At the SevenNet-l3i5 (machine-learned potential) level, Y2Si2Se7 (No. 12) shows a volume of 29.2 Å3/atom. At the HSE06 level, BaLaGa2O6 (No. 225) shows a density of electronic states g(E) within roughly 0.2 eV on either side of the Fermi level of 0.816 states/eV per atom. At the PBEsol level, La2ScAg (No. 99) shows a compression modulus of 37 GPa. According to PET-OMat-S (machine-learned potential), Rb2HgGeSe4 (No. 121) has a VRH shear modulus G of 7.57 GPa, a Young's modulus (Voigt–Reuss–Hill average) of 19.81 GPa, an elastic stiffness coefficient c11 of 27.99 GPa, an elastic stiffness coefficient c12 of 9.99 GPa, an elastic stiffness coefficient c13 of 6.31 GPa and an elastic stiffness coefficient c33 of 61.00 GPa. According to rVV10, BiInSb2S6 (Cm) has a lowest ω_opt(Γ) (< 0 if imaginary) of 46.70 1/cm. At the AM05 level, IrNiSn4 (No. 123) shows an E_form of -0.28 eV/atom. According to PBEsol, Li4SnSiS6 (Cm) has a θD from elastic constants of 295.9 K. According to PET-MAD-S 1.6 (machine-learned potential), TiSiC2 (P3m1) has a compression modulus of 187 GPa. According to PET-OMat-S (machine-learned potential), Ca3In6BiSb2 (C2/m) has a volume of 28.1 Å3/atom. According to HSE06, Al3PSb2 (Imm2) has a theoretical smallest direct gap of 1.537 eV. According to MS-B86bl, SnSi2CGe2 (No. 119) has a volume of 19.1 Å3/atom. According to MACE-MPA-0 (machine-learned potential), hexagonal-diamond Ge (No. 194) has a lowest ω_opt(Γ) (< 0 if imaginary) of 75.73 1/cm. According to HSE06, LaYSeS (R3m) has an E_form of -2.20 eV/atom. According to rigid-ion Morse (force field), rhombohedral BaTiO3 (+3% biaxial strain in the (10-10) plane, other dimensions held) (remark: doubtful) has an E_strain of 26.16 meV/atom and an average in-plane stress (tensile positive) of 10.15 GPa. According to r2SCAN, Li2CdI4 (No. 65) (remark: doubtful) has a hole conductivity effective mass (directional harmonic mean) of 0.997 m_e. At the HISS level, Ba2OsBiO6 (No. 148) (at 3 GPa) (remark: not the ground state) shows a largest on-site spin moment of 1.756 μ_B. At the PBEsol level, Ba2ZrTiN4 (No. 99) shows a lowest ω_opt(Γ) (< 0 if imaginary) of 78.01 1/cm. At the PBEsol+DMFT level, HfSc3Co2 (No. 42) shows a maximum dynamically screened moment of a d shell in the paramagnetic state of 0.049 μ_B, a maximum instantaneous local moment of a d shell of 1.413 μ_B and a quasiparticle mass enhancement of 1.053. At the r2SCAN+SOC level, NbWB (Cmcm) shows a volume of 12.9 Å3/atom. According to r2SCAN, Ga6PAs3Sb2 (No. 115) has an E_form of -0.35 eV/atom. At the r2SCAN level, Ba2Y2AsP (No. 74) (on the lattice of Ba2Sc2AsP) shows a mean distance to the closest neighbouring atom of 3.024 Å and an Y-site bond length averaged over the 8 nearest neighbours of 2.969 Å. According to r2SCAN, SnSi2 (No. 44) (remark: without LO-TO splitting) has a maximum zone-center phonon frequency (no LO-TO splitting) of 469 1/cm. According to PET-OMAD-S+D3(BJ) (machine-learned potential), ZnGeN2 (R-3m) has a lowest ω_opt(Γ) (< 0 if imaginary) of 114.5 1/cm. At the PBEsol level, K2PbSnP2 (No. 156) shows an E_form of -0.32 eV/atom. According to r2SCAN, Li3MoO3F3 (No. 146) (-2% biaxial strain in the (0001) plane) (remark: without LO-TO splitting) has a maximum zone-center phonon frequency (no LO-TO splitting) of 949 1/cm. As measured, SO2 (Aea2) at ambient pressure has a volume of 18.45 Å³/atom (143 K, diffraction). At the LDA level, SO2 (No. 4) (at 6 GPa) shows a volume of 12.1 Å3/atom. At the OFR2 level, YZrC2 (No. 123) (on the lattice of YZrN2) shows a density of electronic states g(E) within roughly 0.2 eV on either side of the Fermi level of 0.390 states/eV per atom and an average band velocity magnitude at EF of 6.637 10⁵ m/s. At the PBEsol level, Ag2ZnSiO4 (No. 7) shows a lowest ω_opt(Γ) (< 0 if imaginary) of 39.55 1/cm. At the LDA level, GaAlNP (No. 156) (remark: without LO-TO splitting) shows a maximum zone-center phonon frequency (no LO-TO splitting) of 720 1/cm. At the PBEsol level, SrLaZn2Ga2 (No. 164) shows a compression modulus of 50 GPa. According to HSE06, MgMnP (P4/nmm) (remark: doubtful) has an E_form of -0.50 eV/atom. At the PBEsol level, La2NSeF (C2/m) shows an E_form of -2.44 eV/atom.